DFT results

Calculations on polar orthorhombic (space group No. 29) ZrO2 with Sn on 3.12% of cation sites and uncompensated V_O on 3.12% of the O sublattice (σ = 0, single SQS configuration, Zr31SnO62) with r²SCAN (remark: not checked against measurements) yield a cell length a of 5.298 Å, a lattice constant b of 5.068 Å and a lattice constant c of 5.105 Å.
With r2SCAN+rVV10, we obtain for Lu-doped rocksalt Ga0.75Sc0.25N with 8.33% of the cation sites substituted (σ = 0, single SQS configuration, Ga32Sc12Lu4N48) (remark: not checked against measurements) a cell length a of 4.341 Å.
Calculations on Al-substituted polar orthorhombic HfO2 with Al on 6.25% of cation sites and 1.56% of the O sites vacant to compensate it ((111) thin film under -2% biaxial strain, one quasirandom Hf30Al2O63 supercell) with r²SCAN (remark: not checked against measurements; the polar phase is strongly distorted) yield a cell length a of 5.226 Å, a lattice constant b of 5.010 Å and a lattice constant c of 5.034 Å.
Calculations on Al-substituted polar orthorhombic Hf0.5Zr0.5O2 with Al on 6.25% of cation sites and 1.56% of the O sites vacant to compensate it ((001) thin film under -2% biaxial strain, one quasirandom Hf15Zr15Al2O63 supercell) with r2SCAN+rVV10 (remark: not checked against measurements) yield a cell length a of 5.135 Å, a lattice constant b of 4.919 Å and a lattice constant c of 5.114 Å.
Calculations on ZrNiAl-type AlPdY with r²SCAN yield a cell length a of 7.167 Å and a lattice parameter c of 4.020 Å. Measurements on it find a = 7.22, c = 3.943 Å (300 K, X-ray powder diffraction).
Calculations on wurtzite AlN with Mg on 16.7% of the cation sites and Ta on 8.33% of the cation sites (stress-free, one quasi-random Al36Mg8Ta4N48 cell) with r2SCAN+rVV10 (remark: not checked against measurements) yield a cell length a of 3.180 Å and a lattice constant c of 5.024 Å.
With GGA-PBEsol, we obtain for Y-doped wurtzite GaN with Y on 8.33% of cation sites ((0001) thin film under +1% biaxial strain, one quasirandom Ga44Y4N48 supercell) (remark: not checked against measurements) a cell length a of 3.268 Å and a lattice constant c of 5.184 Å.
Calculations on Sc-doped rocksalt AlN with 33.3% of the cation sites substituted (σ = 0, single SQS configuration, Al32Sc16N48) with r²SCAN yield a cell length a of 4.218 Å.